First-principles data

revPBE+D3 run on trigonal elemental selenium (space group P3221, No. 154) finished: lattice parameter a = 3.965 Å, lattice parameter c = 5.146 Å [measured: a = 4.364, c = 4.959 Å (hexagonal, 299 K, X-ray diffraction)]
r2SCAN run on orthorhombic GeS (space group Pnma) finished: lattice parameter a = 10.832 Å, unit cell dimension b = 3.589 Å, lattice parameter c = 4.550 Å [measured: a = 10.481, b = 3.646, c = 4.299 Å (diffraction, on the paper's own axes)]
revTPSS run on A15 Mo3Si (space group Pm-3n) finished: lattice parameter a = 4.869 Å [measured: a = 4.89 Å]
r2SCANh run on cotunnite-type thorium(IV) sulfide finished: lattice parameter a = 7.283 Å, unit cell dimension b = 4.307 Å, lattice parameter c = 8.637 Å [measured: a = 7.263, b = 4.267, c = 8.617 Å (diffraction, on the paper's own axes)]
BLYP run on orthorhombic tritantalum pentanitride finished: lattice parameter a = 3.919 Å, unit cell dimension b = 10.416 Å, lattice parameter c = 10.472 Å [measured: a = 3.893, b = 10.264, c = 10.264 Å (diffraction, on the paper's own axes)]
LDA run on CuBa2TeO6 (space group C2/m, No. 12) finished: lattice parameter a = 10.050 Å, unit cell dimension b = 5.623 Å, lattice parameter c = 10.046 Å, beta = 108.14 deg
r2SCAN0 run on Tl6SI4 (space group P4/mnc, No. 128) finished: lattice parameter a = 9.331 Å, lattice parameter c = 9.861 Å [measured: a = 9.176, c = 9.588 Å (293 K, diffraction)]
r2SCAN run on cerium tetraboride (space group P4/mbm, No. 127) finished: lattice parameter a = 7.178 Å, lattice parameter c = 4.076 Å [measured: a = 7.205, c = 4.09 Å (UB4 type, X-ray diffraction)]
PBE+D3 run on manganese aluminum oxide spinel (space group Fd-3m, No. 227) (remark: D3 may have made this false) finished: lattice parameter a = 8.212 Å [measured: a = 8.258 Å (galaxite, spinel, 298 K, X-ray diffraction)]
vdW-DF-cx run on Cr2Ca3Si3O12 (space group Ia-3d, No. 230) finished: lattice parameter a = 11.992 Å [measured: a = 12.01 Å (uvarovite)]
revTPSS run on B2 CdTm finished: lattice parameter a = 3.642 Å [measured: a = 3.645 Å (diffraction)]
OFR2 run on Pt5Se4 (space group P21/c, No. 14) finished: lattice parameter a = 6.562 Å, unit cell dimension b = 4.645 Å, lattice parameter c = 11.147 Å, beta = 101.32 deg [measured: a = 6.584, b = 4.602, c = 11.1 Å (single crystal, X-ray diffraction, on the paper's own axes)]